Calculations on Zr3TiNi8 in Immm with GGA-PBEsol (remark: doubtful: the cell and its end members may not have kept one structure) yield a TiNi2–ZrNi2 mixing energy (I4/mmm endmembers as reference) of 10.77 meV/atom. Calculations on a (110)-oriented Y3Co2Ni surface in P4/mmm, #123 (9.4 Å film) with HSE yield a mean density of states in a window of roughly ±0.2 eV centred on EF of 0.602 states/eV per atom, a spin polarisation in the vicinity of the Fermi level of -0.48 % and a maximum atom-resolved spin moment of 1.762 μB. Calculations on Si2GeO6 in C222 with LDA (remark: doubtful: it includes the strain energy of another functional's geometry) yield a SiO2–GeO2 mixing energy (P6222 endmembers as reference) of 3.101 meV/atom. With BEEF-vdW, we obtain for Ca2AuCu in P4/mmm, #123 a mean density of states in a window of roughly ±0.4 eV centred on EF of 0.654 states/eV per atom. Calculations on an arsenic substitutional on selenium (As_Se) in MgCdSe2 in P-4m2, #115 (1 in 16) with r²SCAN+rVV10 yield a total magnetic moment per cell of 1 μB and a maximum atom-resolved spin moment of 0.358 μB. With GGA-PBEsol, we obtain for a (110)-oriented film of TiPt2Al (about 8 Å thick, with In for the outermost Al) an avg. NN distance rNN of 2.646 Å, a thickness t measured between outermost atomic centres of 7.197 Å and a substituent–host nearest-neighbor distance in the film of 2.785 Å. With r²SCAN-L, we obtain for Cl substituting for Br (4-fold site) in CsPbBr3 in Cmcm (1 in 18) (remark: doubtful: it includes the strain energy of another functional's geometry) a ΔE_sub of -0.26 eV. Calculations on Pt11In5 in P2/m, #10 with HSE12s yield a mean density of states in a window of roughly ±0.4 eV centred on EF of 0.349 states/eV per atom. With GGA-PBEsol, we obtain for a hafnium substitutional on vanadium (Hf_V) in L12 VRh3 (1 in 8) a mean density of states in a window of roughly ±0.4 eV centred on EF of 0.724 states/eV per atom. With LDA, we obtain for Zn3Mo2O9 in P2_1/m, #11 (remark: doubtful: it includes the strain energy of another functional's geometry) an E_form of -1.89 eV atom⁻¹. With HISS, we obtain for Pb6Te3Se2S in Pmm2 a theoretical band gap Eg of 0.90 eV. With HSE, we obtain for a tungsten substitutional on manganese (W_Mn) in a sheet of MgMn2O8 (1 in 6) (remark: doubtful) a conduction band minimum below the vacuum level of 8.01 eV. With sX-LDA, we obtain for the (11-20) surface of MgZn3Te4 in P3m1 (10.8 Å film) a theoretical Eg^dir of 2.560 eV. In experiments on bulk MgZn3Te4 (alloy, F-43m), the band gap is 2.4 eV (UV-vis-NIR transmittance). With LDA, we obtain for the (100) surface of PdAu6In2 in C2/m (8.9 Å film) a theoretical band gap Eg of 0.00 eV. Calculations on a molybdenum substitutional on tungsten (Mo_W) in WZn6 in Fm-3m, #225 (1 in 4) with GGA-PBEsol yield a mean density of states in a window of roughly ±0.4 eV centred on EF of 0.580 states/eV per atom. With optB88-vdW, we obtain for SrZnIn2Sn in I4mm, #107 a mean density of states in a window of roughly ±0.2 eV centred on EF of 0.256 states/eV per atom. With GGA-PBEsol, we obtain for a (010)-oriented SrPt2As2 surface in P2_1/c, #14 (6.7 Å film) a workfunction of 3.98 eV. With HISS, we obtain for PdPS in Pbcn a theoretical widest gap in the density of states around EF of 2.333 eV and a theoretical energy separation between the highest filled and lowest empty states of 2.333 eV. In experiments on it, the band gap is 1.4 eV (single crystal, 300 to 450 K, thermal gap, twice the activation energy, resistivity vs temperature). Calculations on Ca5N2S2 in C2/m, #12 with r²SCAN+D4 yield an atomic volume of 20.5 Å3/atom. With LDA, we obtain for Rh substituting for Ge in Cu2ZnGeTe4 in I-42m (1 in 5) (remark: doubtful: it includes the strain energy of another functional's geometry) a ΔE_sub of 0.83 eV. With HISS+SOC, we obtain for Sc2BiS in C2/m, #12 an atomic volume of 21.6 Å3/atom. Calculations on a (110)-oriented V8Mo4Cr surface in C2/m, #12 (7.6 Å film) with WC yield a workfunction of 3.49 eV. With HSE, we obtain for Sc substituting for Ag in chalcopyrite AgGaS2 in I-42d (1 in 16) (remark: doubtful: a hybrid seldom loses a moment, so this one has probably kept a false state from its start) a theoretical widest gap in the density of states around EF of 1.762 eV, a total magnetic moment per cell of 0.000 μB and a maximum atom-resolved spin moment of 0.548 μB. When undoped AgGaS2 (chalcopyrite, I-42d) is measured, the band gap is 2.7 eV (298 K). With PET-MAD-S 1.6 (machine-learned potential), we obtain for Zr2SnWS6Se2 in Cm (remark: doubtful: it includes the strain energy of another functional's geometry) an E_form of -1.08 eV atom⁻¹.